La4Bi3Te in P2/c, monoclinic ((100) in-plane biaxial strain of -0.5%) was studied in MACE-MPA-0 (machine-learned potential), where its strain energy equals 0.395 meV/atom and its average of the two in-plane principal stresses (tension taken as positive) equals -0.351 GPa.
Hf4TaN4 in I4/m was studied in DFT-PBEsol, where its bulk modulus B equals 263 GPa.
Within DFT (LDA), Rh5Co in P2/m (spins up-up-down) is found to have a magnetization M of 0.12 μ_B/atom.
Within DFT-PBEsol, Mg2GeSe4 in Fd-3m, cubic ((001) in-plane biaxial strain of -0.75%) is found to have a strain energy of 0.603 meV/atom and an average of the two in-plane principal stresses (tension taken as positive) of -0.548 GPa.
Within DFT-r2SCAN, Hf2PtNiGe2 in R3m, rhombohedral (fixed Ti2PtNiGe2 cell) is found to have an elastic-constant Debye temperature T_D of 355.4 K.
Ba3NbFe2S9 in P-3m1 was studied in DFT-r2SCAN, where its average volume per atom equals 22.2 A^3/atom.
NaClF in I4/mmm was studied in BEEF-vdW (remark: doubtful: the cell is unstable against strain in DFT), where its elastic constant C11 equals 63.91 GPa, its elastic constant C12 equals 5.80 GPa, its elastic constant C13 equals 7.05 GPa, its elastic constant C33 equals 45.45 GPa and its elastic constant C44 equals -2.13 GPa.
CSe2 in Pbcn was studied in PBEsol+D3(BJ), where its calculated smallest valence-to-conduction band gap at the same k-point equals 2.291 eV.
Ni6Al5Pb in Cmmm, orthorhombic was studied in DFT-PBEsol, where its bulk modulus B equals 157 GPa.
Co3Sn2AgIn2 in R3m, rhombohedral was studied in PET-OMat-S (machine-learned potential), where its elastic constant C44 equals 11.41 GPa, its Poisson's ratio (Voigt–Reuss–Hill average) equals 0.378, its longitudinal wave speed c_L in a polycrystal equals 3.227 km/s, its transverse elastic wave velocity in the polycrystal equals 1.427 km/s and its elastic-constant Debye temperature T_D equals 184.9 K.
beta-HgS in F-43m (+1.2% uniaxial strain along [110]) was studied in AM05, where its average volume per atom equals 26.3 A^3/atom. Measurements on unstrained HgS (F-43m) find a volume of 25.05 Å³/atom (diffraction).
W2Pd3Pt3 in C222, orthorhombic was studied in HISS, where its calculated energy gap equals 0.00 eV.
Ti3Co2Au3 in P-62m, hexagonal was studied in rMS-RPBEl, where its calculated energy gap equals 0.00 eV.
ε-tantalum nitride in P-62m, hexagonal was studied in mBEEF, where its DOS within ~0.2 eV of E_F equals 0.095 states/eV per atom.
Within DFT-HSE06, MoCuO4 in Cmmm, orthorhombic is found to have an average volume per atom of 11.8 A^3/atom. Measurements on MoCuO4 (P-1) find a volume of 12.68 Å³/atom (diffraction).
Ca2LaPt2PdGa3 in Amm2, orthorhombic was studied in DFT-r2SCAN, where its density ρ equals 8.330 g/cm^3, its mean nearest-neighbour (NN) spacing equals 2.779 angstrom, its minimum distance from Ca to its nearest neighbors equals 2.960 angstrom and its distance from Ca to its farthest first-shell neighbor equals 3.291 angstrom.